DFT results

Within r2SCAN+rVV10, TlSe-type In0.5Ga0.5Te is found to have an atomic volume of 30 Å^3/atom.
Within r2SCAN+rVV10, tetragonal Au2 Cl6 Zr1 (#87) is found to have an atomic volume of 28 Å^3/atom.
Within r2SCAN+rVV10, Li2HfBr6 (R-3) is found to have an atomic volume of 26 Å^3/atom.
AcGaGe (P6/mmm) was studied in r²SCAN, where its atomic volume equals 26 Å^3/atom.
Within r2SCAN+rVV10, hexagonal Po2 Ra3 S3 Sc1 (#193) is found to have an atomic volume of 34 Å^3/atom.
rhombohedral Cl1 Gd3 O4 (#166) was studied in r²SCAN, where its atomic volume equals 17 Å^3/atom.
Within r²SCAN, orthorhombic C1 N7 Ti5 (#47) is found to have an atomic volume of 11 Å^3/atom.
xenotime-type holmium orthoarsenate was studied in r²SCAN, where its atomic volume equals 13 Å^3/atom.
orthorhombic Ca1 Ge1 Pt1 (#62) was studied in r²SCAN, where its atomic volume equals 20 Å^3/atom. As measured, it has a volume of 19.59 Å³/atom (diffraction).
orthorhombic Al4 Nd1 Ni1 (#63) was studied in r²SCAN, where its atomic volume equals 18 Å^3/atom.
hexagonal Er1 Os1 Si1 (#189) was studied in r²SCAN, where its atomic volume equals 17 Å^3/atom.
Within r2SCAN+rVV10, cubic As3 Ge1 Sc3 Ti1 (#221) is found to have an atomic volume of 20 Å^3/atom.
trigonal Ir1 Li1 Se2 (#164) was studied in r²SCAN, where its atomic volume equals 18 Å^3/atom.
tetragonal La2 Mg1 Ni2 (#127) was studied in r²SCAN, where its atomic volume equals 23 Å^3/atom.
trigonal Al2 Ge2 Sr1 (#164) was studied in r2SCAN+rVV10, where its atomic volume equals 23 Å^3/atom.
Within r²SCAN, tetragonal Cd1 Cu1 Ti2 (#123) is found to have an atomic volume of 16 Å^3/atom.
Within r²SCAN, tetragonal Co1 Ni1 Si2 Zr1 (#129) is found to have an atomic volume of 13 Å^3/atom.
trigonal Dy2 O6 Te1 (#150) was studied in r²SCAN, where its atomic volume equals 14 Å^3/atom.
Within r²SCAN, monoclinic Al1 K3 O3 (#12) is found to have an atomic volume of 17 Å^3/atom.
Within r²SCAN, BaIrAl (P4/nmm) (no spin) is found to have an atomic volume of 26 Å^3/atom.
BaMgPt (Pnma) was studied in r²SCAN, where its atomic volume equals 27 Å^3/atom.
orthorhombic Er1 P1 S1 (#62) was studied in r²SCAN, where its atomic volume equals 19 Å^3/atom.
Within r²SCAN, trigonal Eu1 Na2 O2 (#164) is found to have an atomic volume of 15 Å^3/atom.
hexagonal Ir3 La1 Si2 (#191) was studied in r2SCAN+rVV10, where its atomic volume equals 17 Å^3/atom.